Computed values

Cs$_{2}$AlGaC$_{4}$O$_{12}$ (space group P$\bar{1}$, #2), +2% [100] uniaxial strain / mBJ / calculated band gap E$_{g}$: 6.33 eV
Ta$_{2}$NbMo$_{3}$ (space group I4/mmm, #139), -2.25% (001) biaxial strain, out-of-plane dimension fixed / r²SCAN / DOS within ~0.4 eV of E$_{F}$: 0.657 states/eV per atom / ΔE vs. the undeformed cell: 31.98 meV per atom / ⟨σ$_{∥}$⟩ (tension positive): -14.06 GPa
pseudowollastonite-type strontium metasilicate, +1.2% [010] uniaxial strain / B3PW91 / calculated min. direct gap: 6.803 eV
TiNiZn5 (space group P4/mmm), +1.6% biaxial strain in the (001) plane / r²SCAN / lattice parameter a: 4.147 Å / lattice constant c: 5.960 Å / density ρ: 7.023 g cm⁻³ / average distance from each atom to its closest neighbor: 2.505 Å / minimum first-shell coordination distance d$_{min}$ of Zn: 2.433 Å / longest Zn–X distance (X = first-shell neighbor): 2.932 Å
Al$_{4}$Si$_{2}$SeS (space group Aem2, #39) / r2SCAN+D3(BJ) (remark: doubtful: it includes the strain energy of another functional's geometry) / E − E(I$\bar{4}$ ordering): 33.65 meV per atom
oxygen (space group P4$_{1}$2$_{1}$2, #92) / SCAN+rVV10 / calculated band gap E$_{g}$: 1.86 eV
Ru$_{6}$Rh$_{6}$CuNi$_{3}$ (space group Fmm2, #42) / BEEF-vdW / DOS within ~0.4 eV of E$_{F}$: 1.358 states/eV per atom
CaAgAuSiTe$_{3}$Se (space group P1, #1) / PET-OMat-S (machine-learned potential) / K$_{0}$: 16 GPa
CrB-type manganese monoboride, under biaxial strain of +3% in the (001) plane / DFT-LDA / magnetic moment: 0.78 μ_B/atom [expt.: unstrained MnB (Cmcm): saturation moment per atom 0.77 μB (10 K, vibrating-sample magnetometry)]
Ge3Si6C5 (space group R3m), at 1 GPa / r2SCAN+rVV10 / average volume per atom: 12.9 A^3/atom
MgLi5 (space group P-62m) / HSE12 / DOS within ~0.2 eV of E$_{F}$: 0.348 states/eV per atom
FeTa2O6 (space group P42/mnm) / r²SCAN / largest on-site spin moment: 3.666 μ_B [expt.: ordered moment 4.08 μB (for Fe)]
MgHf$_{3}$N$_{4}$ (space group I4/mmm, #139), uniaxial [001] strain of +2.25%, laterally clamped / GGA-PBEsol / DOS within ~0.2 eV of E$_{F}$: 0.196 states/eV per atom / ΔE vs. the undeformed cell: 8.363 meV per atom / σ (uniaxial, tension positive): 10.48 GPa
bismuth antimonate (space group Cmmm, #65) / GGA-PBEsol / ΔH$_{f}$: -1.36 eV per atom
BeZn5S4Te2 (space group P3m1) / r²SCAN / electron effective mass m*: 0.19 mₑ
InAlPAs (space group Pmm2, #25) / DFT-LDA (remark: without LO-TO splitting) / ω$_{max}$(Γ): 413 cm-1